Calculated properties

GeHf2O6 in C222, #21, ε_biax = +2% in the (100) plane, all other strains zero by DFT-r2SCAN -> computed smallest direct gap 4.763 eV
SnSi2O6 in C2, #5, +3% axial strain along [100] at fixed cross-section by rigid-ion Morse (force field) (remark: without LO-TO splitting) -> highest zone-center phonon 1007 cm⁻¹
Bi2PbSnO6 in P4/mmm, #123 by DFT-PBEsol -> density 9.486 g/cm³, mean distance to the nearest neighbour 2.229 Å, lattice constant a 4.181 Å, lattice constant c 8.409 Å, mean distance from the Bi site to its 12 nearest neighbours 2.962 Å
Ru4IrNi3 in Fmm2, #42, (010)-plane biaxial strain: -3% by DFT-r2SCAN -> density of states within about 0.2 eV of the Fermi level 1.297 states/eV per atom, energy relative to the unstrained cell 41.61 meV/atom, mean in-plane stress, positive in tension -17.87 GPa
epsilon-Fe2N-type W2C by DFT-PBE (remark: doubtful: it includes the strain energy of another functional's geometry) -> energy relative to the Pbcn structure 14.10 meV/atom
w-BN in P63mc, +1.5% biaxial strain in the (10-10) plane, other dimensions held by DFT (LDA) -> energy relative to the unstrained cell 8.493 meV/atom, mean in-plane stress, positive in tension 15.23 GPa
HgZn3Se2Te2 in Pmm2, #25 by DFT-PBEsol -> elastic Debye temperature 206.6 K
Ca3AsPO8 in R3m, #160 by DFT-PBE (remark: doubtful) -> hole mass (harmonic mean over directions) 2.857 m_e
Pb2Si3C3Sn2 in R3m, #160 by SevenNet-0 (machine-learned potential) -> formation energy 0.3 eV per atom
LuAuSn in F-43m, at 2 GPa by MACE-MPA-0 (machine-learned potential) (remark: without LO-TO splitting) -> highest zone-center phonon 145 cm⁻¹
Sn2SSe in Pmm2, -1% biaxial strain in the (001) plane by DFT-PBE -> lattice constant a 4.151 Å, lattice constant b 5.901 Å, lattice constant c 4.329 Å, density 5.456 g/cm³, mean distance to the nearest neighbour 2.844 Å, shortest distance from Sn to its first shell of neighbours 2.770 Å
Cs4Rb2Mn2O5 in C2/m, #12 by PBE+U -> magnetic moment 0.0 μB per atom
MnFe2Al in I4/mmm, #139, (100)-plane biaxial strain: +2% by DFT-PBEsol -> lattice constant c 5.701 Å, density 7.126 g/cm³, mean distance to the nearest neighbour 2.422 Å, shortest distance from Mn to its first shell of neighbours 2.420 Å, longest distance from Mn to its first shell of neighbours 2.475 Å, strain normal to the (100) plane -1.015 %
rubidium-intercalated graphite (RbC8), external pressure of 16 GPa by SevenNet-0 (machine-learned potential) -> volume 11 Å³ per atom
Pt3Bi2Se2 in I213 by DFT-PBE -> lattice constant a 8.667 Å, density 11.85 g/cm³, mean distance to the nearest neighbour 2.572 Å; vs measured: a = 8.493 Å (powder X-ray diffraction)
HfTi3Se5O3 in Pmm2, #25, external pressure of 9 GPa by DFT-PBEsol -> density of states within about 0.4 eV of the Fermi level 0.244 states/eV per atom